Computed values

PBE+D4 gives K4LiAlF8 (C2/m) a theoretical minimum vertical band gap of 5.825 eV.
GW (G₀W₀@PBE) predicts that rock-salt aluminum nitride has a theoretical minimum vertical band gap of 7.155 eV. Measurements on AlN (F-43m) find a smallest direct gap of 5.93 eV (film, spectroscopic ellipsometry).
DFT-LDA predicts that Bi3SbSeTe5 (Cm) (remark: doubtful: it includes the strain energy of another functional's geometry) has an E_form of -0.15 eV atom⁻¹.
MACE-MPA-0 (machine-learned potential) predicts that HfZr3S8 (R-3m) (remark: without LO-TO splitting) has an ω_max(Γ) of 327 cm-1.
GGA-PBE gives FeGaAl2 (P42/mnm) an atomic volume of 15.8 Å3/atom.
r²SCAN gives InHgO (P4/mmm) an atomic volume of 19.4 Å3/atom.
GGA-PBEsol predicts that RuCo2NiSi8 (P2/m) (-3.6% biaxial strain in the (100) plane) has a density of states within about 0.4 eV of the Fermi energy of 0.354 states/eV per atom.
PW91 gives SnGeTe2 (Cm) an atomic volume of 30.5 Å3/atom.
PET-OMat-S (machine-learned potential) gives SrAsFeMnO6 (R3) (remark: not the ground state) an atomic volume of 12.3 Å3/atom.
MACE-MPA-0 (machine-learned potential) predicts that rock-salt lutetium bismuthide (Fm-3m) (+0.8% uniaxial strain along [111]) has a strain energy of 0.302 meV atom⁻¹ and a σ (uniaxial, tension positive) of 0.410 GPa.
MACE-MPA-0 (machine-learned potential) gives SnGe2 (P6/mmm) an E_form of 0.24 eV atom⁻¹.
r²SCAN predicts that YLaSiGeO7 (P1) has an effective mass of electrons of 0.51 m_0.
DFT-LDA predicts that Hf3SnO8 (P-4m2) has a theoretical minimum vertical band gap of 2.349 eV.
rev-vdW-DF2 predicts that WMoP2Br2 (P-6m2) has an atomic volume of 19.1 Å3/atom.
r²SCAN predicts that In2NiAg (F-43m) (remark: without LO-TO splitting) has an ω_max(Γ) of 151 cm-1.
MACE-MPA-0 (machine-learned potential) predicts that TiCrN2 (P4/mmm) (+2.4% biaxial strain in the (110) plane, other dimensions held) has a strain energy of 13.56 meV atom⁻¹ and an average in-plane normal stress (+ tensile, − compressive) of 9.267 GPa.
HSE06@PBE predicts that In2GaAl3P2N4 (P1) has a theoretical energy band gap of 2.31 eV.
GGA-PBE gives Pd3Cu3Sn2 (R-3m) (at 16 GPa) an atomic volume of 14.1 Å3/atom.
vdW-DF-cx gives WReTe4 (P-6m2) (on the lattice of TiReTe4) a density of states within about 0.2 eV of the Fermi energy of 0.460 states/eV per atom.
MACE-MPA-0 (machine-learned potential) predicts that NbNO5 (P4/nmm) has a bulk modulus K of 121 GPa.
MEAM (force field) predicts that MnFe (P4/nmm) (+1.5% biaxial strain in the (001) plane) has a strain energy of 3.112 meV atom⁻¹ and an average in-plane normal stress (+ tensile, − compressive) of 2.745 GPa.
PET-OMAD-S+D3(BJ) (machine-learned potential) gives GaBNAs (P-6m2) (+1% uniaxial strain along [11-20]) an atomic volume of 15.4 Å3/atom.
vdW-DF-cx gives SnPbSSe (R3m) (remark: without LO-TO splitting) an ω_max(Γ) of 189 cm-1.
PET-MAD-S 1.6 (machine-learned potential) gives VMoSe5 (I4mm) a frequency of the lowest Γ-point optical mode (negative values denote imaginary frequencies) of 24.17 cm-1.